With r2SCAN+rVV10, we obtain for the cesium calcium phosphide CsCaP in R3̄m a cell volume per atom of 36 Å3/atom.

With PBE, we obtain for the Ag Σ5(310) GB with both B and Y an E_GB of -0.479 J/m2, a work per unit area to separate the interface into two free surfaces of 1.72 J/m2, a ΔE_seg of the most weakly bound solute of -0.512 eV and an expansion normal to the grain boundary of 1.23 Å.

With DD-r2SCANH with spin-orbit coupling, we obtain for α-LiGaO₂ a calculated VBM–CBM gap of 7.5 eV. Experimentally, LiGaO2 (Pna21) has a band gap of 5.6 eV (powder, optical band gap).

Calculations on Al₃BAs₄O₁₆ in I4̄ with r2SCAN yield a cell volume per atom of 15 Å3/atom.

Calculations on the (0001) facet of sodium aluminum silicide NaAlSi₃ in P3m1 (differently terminated) with r2SCAN+rVV10 yield a surface energy per unit area of 0.8 J/m2.

With rev-vdW-DF2, we obtain for 1T-TiTe₂ in P3̄m1 a net spin moment of 0.0 μ_B/atom.

Calculations on Zn-doped GaSe (10^17.5 cm⁻³) grown at 700 °C with an anion share of 1 with VASP (PBEsol) yield a log₁₀ of the free-hole density n_h in cm⁻³ of 17.29, an E_A − E_V of 0.0894 eV, a log10 of the compensating charge density in e/cm³ of 15.63 and a thermodynamic supersaturation of -0.108 eV.

Calculations on the (110) surface of ScCu2 in I4/mmm with r2SCAN yield a surface energy per unit area of 1.4 J/m2.

Calculations on CdI2-type HfS₂ with r2SCAN+rVV10 yield an exfoliation energy normalised by in-plane area of 17.8 meV Å⁻².

With PBEsol, we obtain for aluminum containing trace magnesium at 205 °C under an applied +0.4 GPa (remark: positive pressure is hydrostatic tension) a barrier height of the exchange jump of 0.434 eV, a relaxation volume of the impurity atom of 4.80 Å^3 and an attempt frequency of 5.43 THz.

Calculations on the Br–Si–(μ-O)–Si(O)–F surface dimer with r2SCAN ΔSCF with a full core hole yield an O 1s CLS of -0.53 eV and a left-atom Si 2p core level shift of 1.63 eV.

With our DFT code (PBE-D4), we obtain for [Zn(2-aminopyrazine)(pyrazine)(SiF₆)] a pore limiting diameter (PLD) of 3.11 Å and a magnitude of the Xe adsorption energy of 34.6 kJ mol⁻¹.

Calculations on the thallium bismuth chloride TlBi₂Cl₇ in P1̄ with r2SCAN+rVV10 yield a density of 5.07 g/cc, an E_hull (compound itself excluded from the hull) of -6 meV per atom and a cohesion energy of 2.91 eV per atom.

Calculations on GaP, doped with 10^17.45 cm⁻³ Zn, grown at 550 °C with anion share 0.45 and 10^−1 bar of hydrogen, annealed at 550 °C with VASP (PBEsol) yield a log₁₀ of the free-hole density n_h in cm⁻³ of 17.40 and a thermodynamic supersaturation of -0.737 eV.

With HSE06+D3, we obtain for In(TeO₃)Br in P2₁/c a calculated VBM–CBM gap of 4.3 eV.

Calculations on the NV⁻ center in diamond with Si at the back site under (−1, −1, +0.5)% strain with VASP (PBE) yield a zero-field splitting parameter D of 2888 MHz, a transverse anisotropy parameter E of 101 MHz and an isotropic ¹³C HFCC at C1 of 110 MHz.

With our DFT code (r2SCAN), we obtain for GaAs with 50% GaP, doped with 10^18.25 cm⁻³ Zn, grown at 600 °C with anion share 0.57 and 10^−1 bar of hydrogen, annealed at 550 °C (remark: an upper limit) a log10 of the compensating charge density in e/cm³ of 12.

With HSE06, we obtain for rocksalt SrSe a calculated VBM–CBM gap of 3.1 eV. When it is measured, the band gap is 3.81 eV (single crystal, optical spectra).

Calculations on the (110) surface of Cs2AgInCl6 double perovskite in Fm-3m with r2SCAN+rVV10 yield a surface energy per unit area of 0.3 J/m2.

With VASP (PBEsol with hybrid band edges), we obtain for WS2, doped with 10^20.4 cm⁻³ Ta, grown at 600 °C with anion share 0.3 and 10^−3.5 bar of hydrogen, annealed at 425 °C (remark: hydrogen from H2 or its compound with the anion, whichever gives it the lower chemical potential; an upper limit) a log10 of the compensating charge density in e/cm³ of 12.

With RPBE, we obtain for the (101̄0) facet of tungsten molybdenum rhenium carbide W₂MoReC₄ in P3m1 a RPBE E_ads(N₂, molecular) of -0.80 eV.

Calculations on CH₃NH₂/Si(100) (Si–Si dimer site, strain ε = +1.5%) with CCSD(T) embedded in MP2 yield an E_b (intact molecule) of 1.41 eV, a hydrogen transfer barrier of 0.757 eV, an adsorption energy E_ads of the dissociated molecule (positive if exothermic) of 2.59 eV and an exothermicity −ΔE of adsorbate dissociation of 1.18 eV.

Calculations on marcasite-type NiSe₂ in Pnnm with r2SCAN+rVV10 yield a site magnetic moment (max.) of 1.15 μ_B, a spontaneous magnetization of 0.00 T and a min(E_non-FM) − E_FM of -166 meV per magnetic atom.

With HSE06, we obtain for pyrochlore La2Hf2O7 in Fd-3m a calculated minimum direct band gap of 5.98 eV.

Calculations on the (10-17) surface of CsLaSe2 in R-3m with r2SCAN+rVV10 yield a surface energy per unit area of 0.5 J/m2.

With PBE, we obtain for LiYGa₄ intermetallic in P6̄m2 a net spin moment of 0.0 μ_B/atom.

Calculations on the (3 1 0) facet of yttrium platinum sulfide YPt₃S₄ in Pm3̄n with r2SCAN+rVV10 yield an E_vac − E_F of 5.0 eV.

With PBEsol, we obtain for As impurity in Cu at 500 °C an E_bind(sol–vac) of 0.336 eV, a barrier height of the exchange jump of 0.511 eV and a relaxation volume of the impurity atom of 4.65 Å^3.

Calculations on the (100) surface of ThRuB2 in Pnma with PBE yield a surface energy per unit area of 2.2 J/m2.

Calculations on the nickel rhodium gallium germanide Ni₃RhGa₃Ge in R3 with PBEsol yield an E_form of -0.5 eV per atom.

Calculations on NpAuPb intermetallic in F4̄3m with r2SCAN yield a net spin moment of 0.0 μ_B/atom.

Calculations on In2O3: In2O3 with 1 Ga, 1 Sn and 1 H added, and 2 In and 1 O removed, in charge state +2, structure 61ec16 with our DFT code (PBEsol) yield an energy relative to the starting structure of -0.75 eV.